First-principles data

1. LiZn6Mo16TcO56 [P1, #1]: DFT-r2SCAN volume per atom 17.5 A^3/atom
2. PdAg7 [Fm-3m]: DFT-r2SCAN volume per atom 16.9 A^3/atom
3. Ni12Ge3Te2 [I-4m2, #119]: r2SCAN+rVV10 volume per atom 13.0 A^3/atom
4. CsBaIr4As4 [P4/mmm, #123]: DFT-r2SCAN volume per atom 22.8 A^3/atom
5. TaW2Ge [P4/nmm]: DFT-r2SCAN volume per atom 16.2 A^3/atom
6. Ni3GeN [Pm-3m, #221]: DFT-r2SCAN volume per atom 10.8 A^3/atom
7. MoNiBi4 [P21212, #18]: r2SCAN+rVV10 volume per atom 25.0 A^3/atom
8. Ti2Rh6B [Fm-3m, #225]: DFT-r2SCAN volume per atom 13.4 A^3/atom
9. Ag2HgSnTe4 [I-42m]: r2SCAN+rVV10 volume per atom 33.3 A^3/atom
10. Mg2TaN3 [P21/c, #14]: DFT-r2SCAN volume per atom 10.4 A^3/atom
11. TaSbO5 [P21/c, #14]: DFT-HSE06 volume per atom 11.8 A^3/atom
12. potassium niobate [P2/c, #13]: DFT-r2SCAN volume per atom 16.1 A^3/atom; vs measured: KNbO3 (P4mm): volume = 12.98 Å³/atom (diffraction)
13. Eu4Hf13N21 [C2/m, #12]: DFT-r2SCAN volume per atom 12.8 A^3/atom
14. ZrSn3O8 [Pmn21, #31]: DFT-r2SCAN volume per atom 12.3 A^3/atom
15. CsTaW6S14 [P-6, #174]: r2SCAN+rVV10 volume per atom 25.3 A^3/atom
16. LaHfTaO6 [Pna21, #33]: DFT-r2SCAN volume per atom 13.4 A^3/atom
17. Ba24Sb7(BO3)8Cl [Cm, #8]: HSEsol volume per atom 24.1 A^3/atom
18. SrNb2O4 [Pbcm, #57]: DFT-r2SCAN volume per atom 13.4 A^3/atom
19. Cu3Zr8N8S6 [R-3m]: DFT-r2SCAN volume per atom 14.7 A^3/atom
20. Hf2ZnSb3 [P-4m2, #115]: DFT-r2SCAN volume per atom 22.1 A^3/atom
21. Ga2Ti49O25 [P3m1]: DFT-r2SCAN volume per atom 12.2 A^3/atom
22. Li3CuGa4Si8O24 [C2, #5]: DFT-HSE06 volume per atom 10.3 A^3/atom
23. bismuth oxide [P42/n, #86]: DFT-r2SCAN volume per atom 17.0 A^3/atom; vs measured: Bi2O3 (P-421c): volume = 16.91 Å³/atom (diffraction)
24. SrLaAlTiO6 [F-43m, #216]: DFT-r2SCAN volume per atom 11.3 A^3/atom
25. NiAs-type titanium arsenide: DFT-r2SCAN volume per atom 17.6 A^3/atom
26. V7S13 [P-1]: r2SCAN+rVV10 volume per atom 18.1 A^3/atom
27. BaCrO3 [Pnma, #62]: DFT-r2SCAN volume per atom 16.3 A^3/atom
28. Hf2RuTl2 [I4/mmm, #139]: DFT-r2SCAN volume per atom 21.5 A^3/atom
29. Mo3OsPt2 [P21/m, #11]: DFT-r2SCAN volume per atom 15.0 A^3/atom
30. Ba2Bi2O7 [Imma, #74]: r2SCAN+rVV10 volume per atom 16.2 A^3/atom
31. La2Be30Si3 [P-6]: DFT-PBEsol volume per atom 10.2 A^3/atom
32. InP2O2N3 [Cm, #8]: DFT-r2SCAN volume per atom 12.6 A^3/atom